DFT-PBEsol gives rutile MgF2 (P4_2/mnm) (at 2 GPa) a lattice parameter a of 4.603 Å, a c lattice constant of 3.046 Å, a ρ of 3.205 g/cm3, a mean NN distance of 1.972 Å, a shortest center-to-vertex distance in the Mg coordination polyhedron of 1.972 Å and a longest Mg bond length in the first coordination shell of 1.991 Å. As measured, MgF2 (P42/mnm) at ambient pressure has a density of 3.148 g/cm³ (theoretical density). As measured, MgF2 (tP6, P42/mnm) at ambient pressure has a = 4.62 Å. SevenNet-l3i5 (machine-learned potential) predicts that rhombohedral Ba2NBr (R-3m) has an E_f of -1.3 eV atom⁻¹. DFT (LDA) gives rhombohedral HgBaO2 (R-3m) (-1.5% biaxial strain in the (0001) plane) a total energy per atom referenced to zero strain of 2.197 meV per atom and a mean in-plane stress σ∥ (positive = tensile) of -1.087 GPa. DFT-PBEsol predicts that α-Sn (Fd-3m) (at 4 GPa) has a DOS near EF (about ±0.2 eV) of 0.038 states/eV per atom, an arithmetic mean of the Voigt and Reuss shear moduli of 22.53 GPa, a Young's modulus (Voigt–Reuss–Hill average) of 60.13 GPa, a C11 of 81.13 GPa, a C12 of 50.29 GPa and a C44 of 29.05 GPa. As measured, Sn (Fd-3m) at ambient pressure has a C12 of 29.3 GPa (inelastic neutron scattering). As measured, Sn (gray tin, Fd-3m) at ambient pressure has a C11 of 69 GPa (300 K) and a C44 of 36.2 GPa (300 K). As measured, Sn (β (tetragonal), I41/amd) at ambient pressure has a shear modulus of 20.6 GPa. As measured, Sn (β, I41/amd) at ambient pressure has a Young's modulus of 54 GPa. PET-OMAD-S (machine-learned potential) gives trigonal Mg2CaSb2 (P-3m1) a V/N of 28 A^3/atom. As measured, it has a volume of 28.51 Å³/atom (diffraction). DFT (r2SCAN) predicts that tetragonal CuIr2W (P4/mmm) (on the lattice of WIr2Al) has a theoretical E_gap of 0.0 eV. DFT-PBEsol predicts that tetragonal ordered ZnSe0.5Te0.5 (P-4m2) (at 4 GPa) has a lattice parameter a of 4.066 Å, a c lattice constant of 5.715 Å, a ρ of 5.927 g/cm3, a mean NN distance of 2.455 Å, a shortest center-to-vertex distance in the Zn coordination polyhedron of 2.424 Å and a longest Zn bond length in the first coordination shell of 2.550 Å. DFT-PBE gives trigonal AlGa2N3 (P3m1) (+1% biaxial strain in the (0001) plane) a reciprocal of the direction-averaged inverse hole effective mass of 0.430 mₑ, a total energy per atom referenced to zero strain of 2.754 meV per atom and a mean in-plane stress σ∥ (positive = tensile) of 4.167 GPa. DFT-PBEsol predicts that CuWMoAl (F-43m) has a minimum optical phonon frequency ω_min at the Γ point (imaginary modes negative) of 165.5 cm⁻¹, an electron-phonon coupling constant λ of 0.427 and an electron mean free path at 300 K of 5.639 nm. DFT-PBEsol predicts that zinc-blende BP (F-43m) has an orientation-averaged phonon thermal conductivity at 300 K of 504.0 W m-1 K-1 and an isotropic average of the lattice thermal conductivity tensor at 300 K in the absence of isotopic disorder of 564.0 W m-1 K-1. Measurements on it find a thermal conductivity of 350 W/(m K) (300 K). DFT (LDA) gives cubic NiCl (Fm-3m) a DOS near EF (about ±0.2 eV) of 0.833 states/eV per atom, a mean carrier speed at the Fermi energy of 4.627 10⁵ m/s and a maximum atom-resolved spin moment of 0.000 Bohr magnetons. DFT-PBEsol predicts that B1 NaBr has a V/N of 26 A^3/atom. Measurements on NaBr (Fm-3m) find a volume of 26.65 Å³/atom (305 K, diffraction).